With PBEsol, we obtain for SnWO5 in Pm (-0.8% biaxial strain in the (001) plane) a calculated band gap of 0.62 eV.

Calculations on ordered Ge0.125Si0.875 in #38 with PET-OMat-S (machine-learned potential) yield a bulk modulus of 84 GPa.

Calculations on FeCoNi in #44 (biaxial ε_∥ = +3%, (001) plane) with LDA yield a net magnetic moment of 1.62 μB/atom. When unstrained Fe0.3333Co0.3333Ni0.3333 (alloy, Fm-3m) is measured, the saturation moment per atom is 1.7 μB (5 K, SQUID magnetometry).

Calculations on MoPt2Ni2Si4 in #156 with MACE-MPA-0 (machine-learned potential) yield an elastic constant C11 of 172.3 GPa, an elastic constant C12 of 151.0 GPa, an elastic constant C13 of 127.3 GPa, an elastic constant C33 of 220.5 GPa and an elastic constant C44 of -13.10 GPa.

With SevenNet-l3i5 (machine-learned potential), we obtain for AgCuCoGe in #216 (P = 10 GPa) a volume of 13.1 Å³/atom.

Calculations on Zr3CN in #161 (biaxial ε_∥ = +3.6%, (0001) plane) with PET-OMat-S (machine-learned potential) yield an energy relative to the unstrained cell of 39.59 meV/atom and a mean in-plane stress, positive in tension of 11.44 GPa.

Calculations on hexagonal GaP with PBEsol yield a lattice constant a of 3.834 Å, a lattice constant c of 6.320 Å, a density of 4.157 g/cm³ and a mean distance to the nearest neighbour of 2.353 Å. In the lab, GaP (F-43m) shows a density of 4.13 g/cm³ (theoretical density). In the lab, GaP (P63mc) shows a = 3.842, c = 6.335 Å (nanostructure, synchrotron X-ray diffraction).

With PET-MAD-S 1.6 (machine-learned potential), we obtain for CuPt-ordered InAs0.5Sb0.5 in #160 a shear modulus (Hill average) of 21.45 GPa, a Young's modulus (Hill average) of 56.07 GPa, an elastic constant C11 of 80.40 GPa, an elastic constant C12 of 33.08 GPa, an elastic constant C13 of 29.96 GPa and an elastic constant C33 of 89.19 GPa.

With PBEsol, we obtain for TiO in #131 (P = 10 GPa) a mean Fermi velocity of 2.089 10⁵ m/s.

With rSCAN, we obtain for CaTi4S8 in R-3m a density of states within about 0.4 eV of the Fermi level of 0.450 states/eV per atom.

Calculations on ordered CsAl0.5Ga0.5S2 in #5 ((001) in-plane biaxial strain of +2.4%, no out-of-plane cell relaxation) with PBEsol yield a mean electron effective mass of 0.36 m_e.

With PBEsol, we obtain for ordered Ba0.5Sr0.5HfO3 in #123 (-2.4% axial strain in the [110] direction) a lattice constant a of 5.770 Å, a lattice constant c of 4.156 Å, a density of 8.139 g/cm³, a mean distance to the nearest neighbour of 2.191 Å, a shortest distance from Sr to its first shell of neighbours of 2.705 Å and a longest distance from Sr to its first shell of neighbours of 3.110 Å.

With PBEsol, we obtain for HfZr2SiO8 in #8 a mean electron effective mass of 0.94 m_e.

Calculations on La2VAlO6 in #123 with PBEsol yield a density of 6.740 g/cm³, a mean distance to the nearest neighbour of 2.048 Å, a lattice constant a of 3.809 Å, a lattice constant c of 7.671 Å and a mean distance from the V site to its 6 nearest neighbours of 1.928 Å.

With WC, we obtain for SnHf3Se8 in P-4 a hole mass (harmonic mean over directions) of 1.357 m_e.

Calculations on 8H-ZnS in P63mc (-1.5% biaxial strain in the (10-10) plane, other dimensions held) with PBE yield a mean electron effective mass of 0.18 m_e. In the lab, unstrained ZnS (F-43m) shows an electron mass of 0.2 m_e (infrared cyclotron resonance in pulsed fields).

Calculations on Co3TeO6 in #2 with r²SCAN yield a net magnetic moment of 0.00 μB/atom.

With r2SCAN+D4, we obtain for cubic perovskite RbZnF3 in Pm-3m a lowest optical phonon at the zone centre (negative if imaginary) of 125.9 cm⁻¹, a mean electronic relative permittivity of 2.400, a long-wavelength refractive index (mean over directions) of 1.549 and a birefringence (extraordinary less ordinary index) of 0.000. In the lab, it shows a refractive index of 1.508 (powder, at 589 nm, grain immersion).

Calculations on ordered Hf0.25Ti0.75O2 in #6 (biaxial ε_∥ = -1%, (001) plane) with GFN1-xTB (tight binding) (remark: doubtful: it relaxed to a cell whose proportions differ from the given one's by over 8%) yield a hole mass (harmonic mean over directions) of 1.591 m_e, an energy relative to the unstrained cell of 0.522 meV/atom and a mean in-plane stress, positive in tension of -0.485 GPa.

With LAK, we obtain for TiWAl in Fmm2 (-0.8% uniaxial strain along [010]) a density of states within about 0.2 eV of the Fermi level of 0.728 states/eV per atom.

With RPBE, we obtain for SrTiO3 in #74 a mean electron effective mass of 0.59 m_e. Measurements on SrTiO3 (phase not stated) find an electron mass of 5 m_e (1.4e+20 carriers per cm³, 0.3 to 4 K, density-of-states, all ellipsoids, n-type, electronic heat capacity).

With PBE+D3(BJ), we obtain for CuSb2GaSe5 in P3m1 a volume of 22.4 Å³/atom.

With PBEsol, we obtain for cubic perovskite CsCdF3 in Pm-3m (+2% biaxial strain in the (001) plane) an energy relative to the unstrained cell of 4.462 meV/atom and a mean in-plane stress, positive in tension of 2.235 GPa.

Calculations on BaMoS3 in #194 (biaxial ε_∥ = +1.6%, (11-20) plane) with PBEsol yield a volume of 22.5 Å³/atom.